{"compound": "tungsten(IV) sulfide (WS2)", "space_group": "P6_3/mmc", "system": "sheet, 2 monolayers", "method": "PBE+D3(BJ)", "ionization potential [eV]": 5.28, "lab value": "WS2 (R3m): ionisation energy = 5.74 eV (film, 1 layer)"}
{"compound": "zirconium(IV) silicate (ZrSiO4)", "system": "(001) film, thickness of about 13 Å, with substitution of the outermost O by Se", "method": "DFT (PBE)", "ionization potential [eV]": 4.62}
{"compound": "low cristobalite (silicon(IV) oxide)", "system": "(001) surface plane, t_film = 10.6 Å", "method": "PBE+D3(BJ)", "ionization potential [eV]": 8.06, "lab value": "SiO2 (amorphous): ionisation energy = 9.4 eV"}
{"compound": "zinc blende SiGe(110) surface", "space_group": "F-43m", "system": "H-capped slab of thickness 7.8 Å", "method": "DFT (LDA)", "ionization potential [eV]": 4.67}
{"compound": "Sc4Se3Te3", "system": "sheet", "method": "DFT (PBE)", "ionization potential [eV]": 5.51}
{"compound": "zinc monoselenide (ZnSe)", "system": "(110) film, film thickness ~8 Å", "method": "PBE0@PBE", "ionization potential [eV]": 6.77}
{"compound": "PtHfSSe3", "space_group": "Cm", "system": "sheet, 4 monolayers", "method": "DFT (PBEsol)", "remark": "doubtful", "ionization potential [eV]": 5.12}
{"compound": "BiSbS3", "space_group": "Cm", "system": "sheet, 2 monolayers", "method": "LAK", "remark": "doubtful", "ionization potential [eV]": 6.25}
{"compound": "K4ZnPAs", "space_group": "R3m", "system": "(11-20) surface, 14.1 Å film", "method": "DFT (PBEsol)", "ionization potential [eV]": 2.87}
{"compound": "Cu3InO2(0001) surface", "space_group": "R-3m", "system": "t_film = 9.7 Å", "method": "DFT (r2SCAN)", "ionization potential [eV]": 4.49}
{"compound": "zinc-blende GaP", "space_group": "F-43m", "system": "(110) surface, 3.9 Å film", "method": "DFT (PBEsol)", "ionization potential [eV]": 5.64, "lab value": "ionisation energy = 6.01 eV ((110) face)"}
{"compound": "SnGe(0001) surface", "space_group": "R-3m", "system": "H-capped slab of thickness 14.3 Å", "method": "DFT (PBEsol)", "ionization potential [eV]": 4.58}
{"compound": "hafnium titanate (HfTiO4)", "space_group": "C2/m", "system": "(110) surface plane, t_film = 3.6 Å", "method": "DFT (PBEsol)", "ionization potential [eV]": 7.64}
{"compound": "ZrO2", "system": "(010) film, about 10 Å thick, with S for the outermost O", "method": "DFT (PBE)", "ionization potential [eV]": 6.94}
{"compound": "Sn3ZnO4", "space_group": "I4mm", "system": "sheet, 2 monolayers", "method": "r2SCAN+D3(BJ)-ATM", "remark": "doubtful", "ionization potential [eV]": 5.38}
{"compound": "CuPt-ordered InGaSb2", "space_group": "R3m", "system": "(11-20) surface, 8.9 Å film", "method": "MS2", "ionization potential [eV]": 4.68}
{"compound": "antimony tritelluride (Sb2Te3)", "system": "sheet", "method": "PBE+D3(BJ)", "ionization potential [eV]": 4.92}
{"compound": "CdPbSSe(11-20) surface", "space_group": "R3m", "system": "t_film = 8.0 Å", "method": "DFT (LDA)", "ionization potential [eV]": 5.07}
{"compound": "InSc4N5(100) surface", "space_group": "I4/m", "system": "t_film = 3.6 Å", "method": "DFT (PBE)", "ionization potential [eV]": 3.89}
{"compound": "rock salt magnesium selenide(001) surface", "space_group": "Fm-3m", "system": "t_film = 16.3 Å", "method": "DFT (r2SCAN)", "ionization potential [eV]": 5.52}
{"compound": "lead sulphide (PbS)", "system": "sheet", "method": "DFT (r2SCAN)", "ionization potential [eV]": 4.64}
{"compound": "PdPtS2", "system": "(100) film, about 9 Å thick ({101} on the underlying tetragonal axes)", "method": "DFT (LDA)", "ionization potential [eV]": 5.73}
{"compound": "B2NP(11-20) surface", "space_group": "R3m", "system": "t_film = 7.2 Å", "method": "DFT (PBE)", "ionization potential [eV]": 4.90}
{"compound": "InSbTe3", "space_group": "R3m", "system": "sheet, 1 ML", "method": "DFT (LDA)", "remark": "doubtful", "ionization potential [eV]": 4.87}
{"compound": "ScTeCl", "system": "sheet, biaxial strain ε∥ = +1%", "method": "DFT (PBEsol)", "remark": "doubtful", "ionization potential [eV]": 4.70}
{"compound": "WSSe", "space_group": "P-3m1", "system": "sheet, 1 ML", "method": "DFT (PBE)", "remark": "doubtful", "ionization potential [eV]": 5.64}
{"compound": "zinc blende boron monophosphide(110) surface", "space_group": "F-43m", "system": "t_film = 9.6 Å", "method": "DFT (r2SCAN)", "ionization potential [eV]": 5.78}
{"compound": "Si3C2Ge", "space_group": "C2221", "system": "(110) surface, 13.7 Å film", "method": "HSE06@PBE", "ionization potential [eV]": 5.03}
{"compound": "stannic sulfide (SnS2)", "space_group": "I-42d", "system": "(110) surface plane, t_film = 8.7 Å", "method": "rVV10", "ionization potential [eV]": 6.65, "lab value": "SnS2 (P-3m1): ionisation energy = 6.54 eV"}
{"compound": "HgMgS2(11-20) surface", "space_group": "R3m", "system": "t_film = 8.3 Å", "method": "DFT (PBE)", "ionization potential [eV]": 6.12}
{"compound": "YAlO3", "space_group": "R-3c", "system": "(11-20) surface, 10.5 Å film", "method": "DFT (PBE)", "ionization potential [eV]": 6.67}
{"compound": "Ga2TeSe", "system": "sheet", "method": "HSE03", "remark": "doubtful", "ionization potential [eV]": 5.97}